Sn<sub>2</sub>NiCoIn<sub>2</sub> (space group R3m, rhombohedral), (11-20) plane strained biaxially by -0.8%; r2SCAN; DOS near E<sub>F</sub> (about ±0.2 eV): 0.540 states/eV per atom; E<sub>strain</sub>: 1.340 meV/atom; mean in-plane stress (negative in compression): -1.373 GPa
Li<sub>2</sub>SnF<sub>6</sub> (lithium hexafluorostannate) (space group P-31m, trigonal); mTASK; calculated smallest valence-to-conduction band gap at the same k-point: 8.471 eV
C11H17NO3 (space group P1), +1.5% uniaxial strain along [001], other dimensions held; rVV10; calculated smallest valence-to-conduction band gap at the same k-point: 4.267 eV
PbSnBa<sub>2</sub>O<sub>6</sub> (space group P4/mmm, tetragonal); HSE06; E<sub>form</sub>: -1.95 eV per atom
ε1-tricopper germanide (space group Pmmn, orthorhombic); PET-MAD-S 1.6 (machine-learned potential); mean atomic volume: 12.3 Å^3/atom
Y<sub>2</sub>SeO<sub>6</sub> (space group I-42m, tetragonal); r2SCAN; electron band mass: 0.73 m_0
USb<sub>2</sub> (uranium diantimonide) (space group P4/nmm, tetragonal); rVV10; DOS near E<sub>F</sub> (about ±0.4 eV): 1.924 states/eV per atom; maximum local spin moment: 1.783 μB; vs expt.: ordered moment 1.9 μB (single crystal, for U, elastic neutron scattering)
Cu<sub>4</sub>MgCaSr<sub>2</sub>Sb<sub>4</sub> (space group C2/m, monoclinic), +1% equibiaxial strain in (001), other strain components zero; r2SCAN; DOS near E<sub>F</sub> (about ±0.4 eV): 0.087 states/eV per atom; E<sub>strain</sub>: 1.942 meV/atom; mean in-plane stress (negative in compression): 1.282 GPa